DFT results

BLYP predicts that nickel monosilicide [P63/mmc, no. 194] (started as NiAs type) has a bulk modulus K of 146 GPa. Experiment gives NiSi (Pnma) a bulk modulus of 165 GPa (powder, 300 K, synchrotron X-ray diffraction in a diamond anvil cell).